Computed values

PBEsol run on NaC (P-62m) finished: atomic volume = 16.1 A^3/atom [experiment: NaC (I41/acd): volume 18.12 Å³/atom (diffraction)]